HgSO4 (mercuric sulfate) (Cmcm, #63) by HSE -> theoretical energy band gap 3.1 eV; vs experiment: HgSO4 (Pmn21): band gap = 4.13 eV (298 K, UV-Vis-NIR transmittance)